DFT results

r2SCAN run on monoclinic ordered PbS0.625Se0.375 [#8], Cm atomic arrangement with 50% mixed pairs finished: density ρ = 7.702 g/cm³, nearest-neighbor distance averaged over all atoms = 3.001 Å, lattice constant a = 18.66 Å, unit-cell edge length b = 4.279 Å, length of lattice vector c = 14.19 Å, angle between the a and c axes of the conventional cell = 128.5 °
r2SCAN run on rhombohedral LuTlSe2 [#166] finished: density ρ = 7.941 g/cm³, nearest-neighbor distance averaged over all atoms = 2.948 Å, lattice constant a = 4.089 Å, length of lattice vector c = 23.28 Å, average distance from the Lu site to its 6 nearest neighbors = 2.826 Å [experiment: a = 4.066, c = 23.177 Å (powder XRD)]
r²SCAN+D3(BJ) run on orthorhombic ZrTaVMoS8 [#25] finished: density ρ = 4.848 g/cm³, nearest-neighbor distance averaged over all atoms = 2.422 Å, lattice constant a = 3.310 Å, unit-cell edge length b = 12.15 Å, length of lattice vector c = 5.752 Å, average distance from the V site to its 6 nearest neighbors = 2.387 Å
r2SCAN run on tetragonal Ca2WO4 [#139] finished: density ρ = 5.928 g/cm³, nearest-neighbor distance averaged over all atoms = 2.055 Å, lattice constant a = 3.871 Å, length of lattice vector c = 12.27 Å, average distance from the W site to its 6 nearest neighbors = 1.985 Å
r2SCAN run on tetragonal Au4Ga3Sb [#139] finished: density ρ = 11.45 g/cm³, nearest-neighbor distance averaged over all atoms = 2.661 Å, lattice constant a = 5.468 Å, length of lattice vector c = 10.85 Å, average distance from the Ga site to its 6 nearest neighbors = 2.713 Å
r2SCAN run on orthorhombic ordered In0.75Al0.125Ga0.125P [#38] finished: density ρ = 4.421 g/cm³, nearest-neighbor distance averaged over all atoms = 2.444 Å, lattice constant a = 8.197 Å, unit-cell edge length b = 8.192 Å, length of lattice vector c = 11.56 Å, average distance from the P site to its 4 nearest neighbors = 2.509 Å
r2SCAN run on cubic La2AgGa [#225] finished: density ρ = 6.860 g/cm³, nearest-neighbor distance averaged over all atoms = 3.296 Å, lattice constant a = 7.611 Å, average distance from the Ga site to its 8 nearest neighbors = 3.296 Å
r2SCAN run on cubic La3Ag3Bi4 [#220] finished: density ρ = 9.275 g/cm³, nearest-neighbor distance averaged over all atoms = 2.997 Å, lattice constant a = 10.41 Å, average distance from the Ag site to its 8 nearest neighbors = 3.052 Å
PBEsol run on AmO2 [Fm-3m], +0.75% biaxial strain in the (001) plane finished: density ρ = 11.96 g/cm³, nearest-neighbor distance averaged over all atoms = 2.315 Å, shortest center-to-vertex distance in the O coordination polyhedron = 2.315 Å, distance from oxygen to the furthest atom in its first coordination sphere = 2.315 Å, strain along the (001) plane normal = -0.501 % [experiment: unstrained AmO2 (cubic, Fm-3m): density 11.68 g/cm³ (298 K)]
r2SCAN run on MgAlSc8Cd2Zn4 [P2/m] finished: density ρ = 4.644 g/cm³, nearest-neighbor distance averaged over all atoms = 2.917 Å, lattice constant a = 8.394 Å, unit-cell edge length b = 4.830 Å, length of lattice vector c = 8.401 Å, angle between the a and c axes of the conventional cell = 109.6 °
PBEsol run on tetragonal AgMnBi [#129] finished: density ρ = 9.193 g/cm³, nearest-neighbor distance averaged over all atoms = 2.813 Å, lattice constant a = 4.156 Å, length of lattice vector c = 7.777 Å, average distance from the Ag site to its 10 nearest neighbors = 3.131 Å
PBEsol run on vacancy-ordered double perovskite Rb2MoBr6 finished: density ρ = 4.417 g/cm³, nearest-neighbor distance averaged over all atoms = 2.781 Å, lattice constant a = 10.39 Å, average distance from the Mo site to its 6 nearest neighbors = 2.525 Å [experiment: a = 10.5 Å (cubic)]
r2SCAN run on tetragonal ordered Sc2Zn0.5Cd0.5Ga [#123] finished: density ρ = 5.319 g/cm³, nearest-neighbor distance averaged over all atoms = 2.914 Å, lattice constant a = 4.780 Å, length of lattice vector c = 6.791 Å, average distance from the Cd site to its 8 nearest neighbors = 2.968 Å
r2SCAN run on In5NSb4 [Cmmm] finished: density ρ = 6.802 g/cm³, nearest-neighbor distance averaged over all atoms = 2.858 Å, lattice constant a = 6.070 Å, unit-cell edge length b = 26.77 Å, length of lattice vector c = 3.230 Å, average distance from the N site to its 4 nearest neighbors = 2.235 Å
r2SCAN run on orthorhombic TaNbPt [#69] finished: density ρ = 14.71 g/cm³, nearest-neighbor distance averaged over all atoms = 2.685 Å, lattice constant a = 5.183 Å, unit-cell edge length b = 8.968 Å, length of lattice vector c = 9.110 Å, average distance from the Pt site to its 10 nearest neighbors = 2.716 Å
r2SCAN run on orthorhombic KMg2F5 [#71] finished: density ρ = 3.309 g/cm³, nearest-neighbor distance averaged over all atoms = 2.097 Å, lattice constant a = 3.162 Å, unit-cell edge length b = 5.233 Å, length of lattice vector c = 11.08 Å, average distance from the Mg site to its 7 nearest neighbors = 2.079 Å